Calculated properties

Ca2Li3 [P-3m1] by DFT-PBEsol => average volume per atom 30.1 A^3/atom
Mg2CuGaSe4 [I-42m], +1.6% uniaxial strain along [110] by DFT-PBEsol => average volume per atom 23.9 A^3/atom
Ni3Cu2Pt [C2/m] by DFT-HSE06 (remark: doubtful) => average volume per atom 12.7 A^3/atom
AgAlS2 [Pna21] by DFT-r2SCAN => average volume per atom 21.3 A^3/atom; vs lab value: AgAlS2 (P3m1): volume 18.14 Å³/atom (diffraction)
CaAg3Ga2 [Cmmm], under biaxial strain of -1% in the (001) plane by r2SCAN-L => average volume per atom 19.5 A^3/atom
cubic HgTe [F-43m], under biaxial strain of -1.2% in the (001) plane by Stillinger-Weber (force field) => average volume per atom 33.4 A^3/atom; vs lab value: unstrained HgTe (F-43m): volume 33.70 Å³/atom (diffraction)
CdZn5STe5 [Cm] by Stillinger-Weber (force field) => average volume per atom 27.7 A^3/atom
Sr3Ca5As4 [C2] by r2SCAN+D4 => average volume per atom 29.2 A^3/atom
D019 MoIr3 by DFT (LDA) => average volume per atom 14.0 A^3/atom; vs lab value: volume 14.29 Å³/atom (diffraction)
LuScB2O6 [R-3], -0.5% uniaxial strain along [0001] by DFT-r2SCAN => average volume per atom 10.6 A^3/atom
ordered In0.6Ga0.4P0.8Sb0.2 [R3m] by DFT-HSE06 => average volume per atom 25.2 A^3/atom
DyCu4In [F-43m] by DFT-PBEsol => average volume per atom 15.1 A^3/atom